Simulation summary

[DFT-PBEsol] CsTi2Sb2H in No. 123: mean atomic volume = 24.0 Å³/atom
[DFT-r2SCAN] Lu6WO12 in No. 148: clamped-ion dielectric permittivity ε(∞) = 4.39, minimum optical phonon frequency at q = 0 = 82 cm^-1, wavenumber of the highest vibrational mode at the Brillouin zone center with TO–LO splitting = 806 cm^-1
[HSE06+D3] MgBe2As2 in No. 164: E_form = -0.44 eV per atom
[r2SCAN+rVV10] TlSeCN in No. 57: static dielectric constant κ = 17.9
[DFT-r2SCAN] NaCd(SCN)3 in No. 176: ρ = 1.95 g/cc, energy above the lowest-energy combination of other phases = 301 meV per atom, cohesion energy = 4.43 eV per atom
[DFT-HSE06] MoSeS in No. 187: computed minimum direct energy gap = 1.08 eV
[an independent-particle absorption spectrum (r2SCAN+rVV10, shifted to HSE06's gap)] Li11Ta3O9F4 in Cm: n at 589 nm = 2.07, computed offset of the absorption edge above E_g = 0.42 eV
[DFT-PBEsol] Zr2NbCN2 in No. 156: ρ = 7.53 g/cc, density of states at the Fermi level = 0.31 per eV per atom
[a learned potential, which relaxed it where DFT didn't] LaReH9 in No. 160: volume from machine-learning force field relaxation without DFT refinement = 9.36 Å³/atom, formation energy after relaxation with a machine-learned potential only = -0.104 eV per atom, ΔE_hull from MLFF-only structural relaxation = 135 meV per atom
[DFT-PBEsol] NbSiAs in P4/nmm: bulk resistivity at room temperature = 38.6 μΩ-cm [lab value: resistivity 410 μΩ cm (300 K)]
[DFT-r2SCAN] BaBeSn3 in Pm-3m: magnetic moment = 0.00 μB per atom
[DFT-PBE] CaRhBeSi2 in P4/nmm: ρ = 4.34 g/cc, energy above the lowest-energy combination of other phases = 56 meV per atom, cohesion energy = 4.66 eV per atom, density of states at the Fermi level = 0.33 per eV per atom
[DFT-r2SCAN] PtGaSe in No. 14: mean atomic volume = 18.8 Å³/atom
[DFT-r2SCAN] GdOsH6 in No. 13: ρ = 8.63 g/cc, energy above the lowest-energy combination of other phases = 185 meV per atom, cohesion energy = 3.51 eV per atom, density of states at the Fermi level = 0.10 per eV per atom
[r2SCAN+D4] HfAsNBr2 in No. 11: ρ = 5.75 g/cc, energy above the lowest-energy combination of other phases = 57 meV per atom
[DFT-HSE06] MgAl2As2 in No. 166: computed band gap E_g = 0.16 eV
[DFT-r2SCAN] Li3NiNCl in No. 187: maximum atomic magnetic moment μ_max = 0.10 μ_B, magnetic polarization J = 0.01 T, abs((N_↑ − N_↓)/(N_↑ + N_↓)) at E_F = 5 %, FM stabilisation energy against the most favourable competing order = 4 meV per magnetic atom
[r2SCAN+rVV10] trigonal Cs3Sb2Cl9 in No. 164: mean atomic volume = 32.1 Å³/atom [lab value: Cs3Sb2Cl9 (P321): volume 33.68 Å³/atom (diffraction)]
[DFT-r2SCAN] Li5Si2 in No. 166: E_form = -0.28 eV per atom
[DFT-r2SCAN] Li6CaCd2O6 in No. 148: E_form = -1.95 eV per atom
[DFT-PBEsol] BiAlO3 in P4mm: mean atomic volume = 11.7 Å³/atom
[DFT-HSE06] CsK4Bi2 in No. 166: computed minimum direct energy gap = 0.23 eV
[DFT-r2SCAN] NiAs-type TiAs: mean atomic volume = 17.7 Å³/atom
[r2SCAN+rVV10] BaIn2Br4 in No. 122: pressure coefficient of the mean refractive index = 45.37 10⁻³ per GPa, maximum stress-optic constant C = 35.1 per TPa, largest longitudinal-mode acousto-optic figure of merit = 103.23 10⁻¹⁵ s³/kg, maximum n⁷p²/(ρv) for Brillouin scattering = 1069.8 10⁻⁹ m² s/kg